Simulation summary

compound & space group & system & method & result & measured \\
\hline
PbMnSi2O6 & C2 & - & r2SCAN+U & volume 13.4 Å3/atom & - \\
Cu$_{3}$S$_{2}$ & F$\bar{4}$3m, no. 216 & - & r2SCAN meta-GGA & magnetization M 0.00 μB per atom & - \\
FeNiO$_{5}$P & Pnma, no. 62 & - & r2SCAN meta-GGA & volume 10.7 Å3/atom & volume 10.75 Å³/atom (diffraction) \\
MnSiN$_{2}$ (manganese silicon nitride) & Pna2$_{1}$, no. 33 & transition: Néel & r2SCAN linear response, Monte Carlo & Néel temperature from linear-response theory 529 K & Néel temperature 490 K \\
F$_{3}$LiSn & P6$_{3}$mc, no. 186 & - & HSE06+D3 & ΔE vs. competing phases 35 meV/atom & - \\
RuSi$_{3}$Ti$_{4}$ & I4/mcm, no. 140 & - & DFT (PBE) & D$_{calc}$ 5.27 g cm⁻³; ΔE vs. competing phases 80 meV/atom; E$_{coh}$ 5.93 eV per atom; DOS at E$_{F}$ 0.83 per eV per atom & - \\
K$_{2}$MnS$_{6}$ & R$\bar{3}$, no. 148 & transition: Néel & PBE force theorem, mean field & Néel temperature in the mean-field approximation (force theorem) 380 K & - \\
Co$_{2}$GaMnNb$_{2}$ & R$\bar{3}$m, no. 166 & - & r2SCAN meta-GGA & volume 14.0 Å3/atom & - \\